DFT results

crystal & symmetry & theory & atomic volume [Å^3/atom] & experiment \\
\hline
diamond cubic Si & Fd-3m & GGA-PBEsol & 20.1 & volume 20.02 Å³/atom (298 K, diffraction) \\